First-principles data

Calculations on α-VIr with r2SCAN yield a largest atomic magnetic moment of 0.23 μB, a volume magnetization μ0M of 0.00 T, a magnitude of the spin polarization at the Fermi level of 0.0 % and an energy advantage of parallel spin alignment over the best alternative arrangement of 0.0 meV per magnetic atom.
With r2SCAN+U, we obtain for orthorhombic yttrium manganate a volumetric mass density of 5.60 g cm⁻³ and an energy above the lowest-energy combination of other phases of 7 meV per atom. As measured, YMnO3 (hexagonal, P63cm) has a density of 5.14 g/cm³ (single crystal).
Calculations on AgInF4 (I41/a) with HSE06 yield a calculated band gap Eg of 2.55 eV.
Calculations on BaPt2As2 (P21/m) (no spin) with r2SCAN yield an average volume per atom of 21.5 Å^3/atom.
Calculations on ZnIr2Te4 (Fd-3m) with r2SCAN yield an average volume per atom of 25.4 Å^3/atom.
With r2SCAN, we obtain for CaVH4 (P4/mmm) an enthalpy of formation of -0.37 eV per atom.
With r2SCAN+rVV10, we obtain for Rb2CuInCl6 (I4/mmm) a volumetric mass density of 3.69 g cm⁻³, an energy above the lowest-energy combination of other phases of 21 meV per atom and a cohesion energy of 3.30 eV per atom.
Calculations on Li2WTcO6 (R3) with r2SCAN yield an average volume per atom of 10.1 Å^3/atom.
Calculations on LiCrSe2 (R-3m) with PBE yield a volumetric mass density of 4.85 g cm⁻³, an energy above the lowest-energy combination of other phases of 23 meV per atom and a cohesion energy of 3.57 eV per atom.
With r2SCAN, we obtain for tripotassium phosphide (K3P) (P63/mmc) a magnetization M of 0.00 μB/atom.
With r2SCAN, we obtain for Rh2MnSb (I4/mmm) a largest atomic magnetic moment of 3.97 μB, a volume magnetization μ0M of 0.85 T, a magnitude of the spin polarization at the Fermi level of 5 % and an energy advantage of parallel spin alignment over the best alternative arrangement of 16 meV per magnetic atom.
With r2SCAN, we obtain for Eu2ScNbO6 (C2/m) an incompressibility of 168 GPa.
With r2SCAN+U, we obtain for Ba4Mn2Nb2O11 (C2/m) a volumetric mass density of 6.07 g cm⁻³ and an energy above the lowest-energy combination of other phases of 36 meV per atom.
Calculations on barium ferrate(VI) (BaFeO4) (I41/amd) with PBE yield a volumetric mass density of 3.95 g cm⁻³, an energy above the lowest-energy combination of other phases of -68 meV per atom and a cohesion energy of 4.97 eV per atom.
With r2SCAN+rVV10, we obtain for HoO(OH) (P63mc) an enthalpy of formation of -2.77 eV per atom.
Calculations on Cs2BiInCl6 (C2/m) with HSEsol yield an average volume per atom of 35.1 Å^3/atom.
Calculations on YAuGe (P-6m2) with r2SCAN yield a shear modulus μ of 57 GPa and a tensile modulus of 144 GPa.
With PBE, we obtain for Hf2PdCu (Amm2) a shear modulus μ of 32 GPa and a tensile modulus of 90 GPa.
Calculations on ThCoSbAs (P4/nmm) with PBE yield an enthalpy of formation of -0.76 eV per atom.
With r2SCAN+rVV10, we obtain for SrIn2P2 (P63/mmc) an incompressibility of 59 GPa.
Calculations on CsThCl3F2 (Pnma) with r2SCAN+rVV10 yield a calculated minimum direct band gap of 3.90 eV.
Calculations on CsMn2SbS (I4mm) (transition: Néel) with r2SCAN+rVV10 fit to orders, Monte Carlo yield a T_N from exchange constants fitted to spin-configuration energies of 381 K.
Calculations on lithium zinc thiophosphate (LiZnPS4) (I-4) with PBE yield a calculated band gap Eg of 2.68 eV. In experiments on it, the band gap is 3.38 eV (powder, optical gap).
Calculations on Be3HfSiS7 (P63) with a learned potential, on a structure that the potential relaxed and DFT didn't yield a mean atomic volume of the structure optimised with a machine-learned potential and not with DFT of 18.02 Å^3/atom, an E_f (MLIP energy and geometry, not DFT-relaxed) of -1.097 eV per atom and a MLIP energy above competing phases (MLIP-relaxed structure, no DFT relaxation) of 208 meV per atom.